DFT results

## cubic SnNiAu2 in F-43m
MACE-MPA-0 (machine-learned potential) results
lowest optical phonon frequency at Γ (imaginary shown as negative): 79.92 cm⁻¹

## rocksalt BaS, using the BaSe cell parameters
DFT-PBEsol results
low-frequency dielectric constant: 19.3
observed: unstrained BaS (Fm-3m): static permittivity = 11.3

## orthorhombic GaInSeTe in Pbcm
PET-MAD-S 1.6 (machine-learned potential) results
volume: 28.7 Å³ per atom

## PdNi in Fd-3m
SevenNet-l3i5 (machine-learned potential) results
isotropic shear modulus μ (Hill approximation): 61.15 GPa
VRH-averaged elastic modulus E: 162.8 GPa
highest Gamma-point phonon wavenumber of the calculated cell: 270.6 cm⁻¹
E − E(R-3m ordering): 7.660 meV per atom
Poisson's ratio (Hill): 0.331
isotropic aggregate V_P: 4.870 km s⁻¹

## KCoF3 in P4/mmm, -3% uniaxial strain along [100]
DFT-r2SCAN results
net magnetization: 0.00 μB/atom

## chalcopyrite CuInSe2 in I-42d
PET-MAD-S 1.6 (machine-learned potential) results
volume: 24.6 Å³ per atom
observed: volume = 24.26 Å³/atom (diffraction)

## rutile RuO2
rSCAN results
density of states N(E) averaged over approximately E_F ± 0.2 eV: 0.531 states/eV per atom

## tetragonal VO2 in I4/m, under 10 GPa
HSE03 results
net magnetization: 0.33 μB/atom